{"compound": "tetragonal Sn2Co", "space_group": "I4/mcm, #140", "system": "Sn-site Ti (Ti_Sn), on 1 of 16 sublattice sites", "method": "optB86b-vdW", "DOS within ~0.4 eV of EF [states/eV per atom]": 0.597}
{"compound": "monoclinic Sr2N2Cl", "space_group": "C2/c, #15", "system": "neutral N vacancy (V_N), 30-atom supercell", "method": "HISS", "DOS within ~0.4 eV of EF [states/eV per atom]": 0.119}
{"compound": "monoclinic GaCu8Y3", "space_group": "Cm, #8", "system": "Y-site Ta (Ta_Y) (next to 12 Cu, 1 Ga and 3 Y), on 1 of 9 sublattice sites", "method": "r²SCAN+SOC", "DOS within ~0.4 eV of EF [states/eV per atom]": 0.537}
{"compound": "tetragonal Ti5Se4", "space_group": "I4/m, #87", "system": "Ti-site Li (Li_Ti) (12-fold site), doped with 6.67% lithium", "method": "r2SCAN meta-GGA", "DOS within ~0.4 eV of EF [states/eV per atom]": 0.697}
{"compound": "Ir4YBiO12", "space_group": "C2/m", "method": "HSE06 hybrid DFT", "remark": "doubtful: the cell isn't fully relaxed", "DOS within ~0.4 eV of EF [states/eV per atom]": 0.160, "spin polarization near EF [%]": -83.59, "maximum spin magnetic moment on a single atom [μB]": 0.742, "mixing energy relative to Ir2BiO6 and Ir2YO6 in the P-31m structure [meV atom⁻¹]": 1.478}
{"compound": "hexagonal MoN", "space_group": "P63/mmc, #194", "system": "Mo-site Na (Na_Mo) (site 1 of 2), doped with 25% sodium", "method": "HSE06 hybrid DFT", "DOS within ~0.4 eV of EF [states/eV per atom]": 0.115}
{"compound": "cubic InZnPd2", "space_group": "Fm-3m, #225", "system": "neutral Pd vacancy (V_Pd), 32-atom supercell", "method": "DFT (PBEsol)", "DOS within ~0.4 eV of EF [states/eV per atom]": 0.328}
{"compound": "tetragonal AlInSc2C", "space_group": "P4/mmm, #123", "system": "In-site Zn (Zn_In), doped with 25% zinc", "method": "HSEsol", "DOS within ~0.4 eV of EF [states/eV per atom]": 0.233}
{"compound": "rhombohedral Y2PTe", "space_group": "R3m, #160", "method": "DFT (PBEsol)", "DOS within ~0.4 eV of EF [states/eV per atom]": 0.423, "G_VRH [GPa]": 50.14, "Young's modulus (Voigt–Reuss–Hill average) [GPa]": 124.1, "elastic stiffness constant C11 [GPa]": 132.1, "elastic stiffness constant C12 [GPa]": 45.70, "elastic stiffness constant C13 [GPa]": 51.07}
{"compound": "tetragonal Ni2CoMgN", "space_group": "P4/mmm, #123", "method": "PBEsol+SOC", "DOS within ~0.4 eV of EF [states/eV per atom]": 0.693, "maximum spin magnetic moment on a single atom [μB]": 1.078, "largest absolute orbital contribution to an atom's magnetic moment [μB]": 0.062}
{"compound": "tetragonal Pt14RhW", "space_group": "P4/mmm, #123", "system": "neutral W-on-Pt antisite (W_Pt) (site 2 of 5), 32-atom supercell", "method": "HSE06 hybrid DFT", "DOS within ~0.4 eV of EF [states/eV per atom]": 0.818}
{"compound": "hexagonal BiTi4N2S", "space_group": "P-6m2, #187", "system": "Ti-site Zr (Zr_Ti) (site 1 of 2), on 1 of 16 sublattice sites", "method": "r²SCAN+SOC", "DOS within ~0.4 eV of EF [states/eV per atom]": 0.496}
{"compound": "MgTi4InN2", "space_group": "P-6m2", "system": "P substituting for N, 1 in 8", "method": "r²SCAN+SOC", "DOS within ~0.4 eV of EF [states/eV per atom]": 0.542}
{"compound": "cubic NbO", "space_group": "Pm-3m, #221", "system": "Nb-site Al (Al_Nb), on 1 of 12 sublattice sites", "method": "DFT (PBEsol)", "DOS within ~0.4 eV of EF [states/eV per atom]": 0.359}
{"compound": "tetragonal ordered LaNi2In0.5Ga1.5", "space_group": "P-4m2, #115", "system": "neutral Ni-on-Ga antisite (Ni_Ga) (4-fold site), 30-atom supercell", "method": "HSE06 hybrid DFT", "DOS within ~0.4 eV of EF [states/eV per atom]": 0.567}
{"compound": "trigonal Cu3Co7", "space_group": "P3m1, #156", "system": "Co-site Ni (Ni_Co) (site 7 of 7), doped with 14.3% nickel", "method": "r2SCAN meta-GGA", "DOS within ~0.4 eV of EF [states/eV per atom]": 0.666, "spin polarization near EF [%]": -59.13, "net magnetic moment of the simulation cell (spin only) [μB]": 11.01, "maximum spin magnetic moment on a single atom [μB]": 1.848}
{"compound": "Heusler Co2MnGe", "experiment": "ordered moment = 3.25 μB (for Mn, XMCD)", "method": "AM05", "DOS within ~0.4 eV of EF [states/eV per atom]": 0.442, "spin polarization near EF [%]": 54.02, "maximum spin magnetic moment on a single atom [μB]": 2.997}
{"compound": "hexagonal NbTa2N3", "space_group": "P63/mmc, #194", "system": "Ta-site Sb (Sb_Ta), on 1 of 16 sublattice sites", "method": "HSE06 hybrid DFT", "DOS within ~0.4 eV of EF [states/eV per atom]": 0.203}
{"compound": "B20 NiSi", "space_group": "P213, #198", "system": "Ni-site As (As_Ni), on 1 of 16 sublattice sites", "method": "WC", "DOS within ~0.4 eV of EF [states/eV per atom]": 0.332}
{"compound": "luzonite Cu3AsS4", "method": "DFT-LDA", "DOS within ~0.4 eV of EF [states/eV per atom]": 0.235}
{"compound": "tetragonal ZnPd4Sr2Si3", "space_group": "P-4m2, #115", "system": "Si-site Ga (Ga_Si) (5-fold site), doped with 16.7% gallium", "method": "revTPSS", "DOS within ~0.4 eV of EF [states/eV per atom]": 0.510}
{"compound": "rhombohedral AlMo4Nb2Ti", "space_group": "R-3m, #166", "system": "Mo-site Re (Re_Mo) (14-fold site), on 1 of 16 sublattice sites", "method": "DFT (PBEsol)", "DOS within ~0.4 eV of EF [states/eV per atom]": 0.930}
{"compound": "Si3CSn2", "space_group": "Cm", "system": "neutral C vacancy, 36-atom cell", "method": "HSE06 hybrid DFT", "DOS within ~0.4 eV of EF [states/eV per atom]": 0.104}
{"compound": "triclinic Ni5Pt4Fe4", "space_group": "P-1, #2", "system": "neutral Fe vacancy (V_Fe), 26-atom supercell", "method": "r2SCAN meta-GGA", "DOS within ~0.4 eV of EF [states/eV per atom]": 0.617, "spin polarization near EF [%]": -55.44, "net magnetic moment of the simulation cell (spin only) [μB]": 32.93, "maximum spin magnetic moment on a single atom [μB]": 3.344}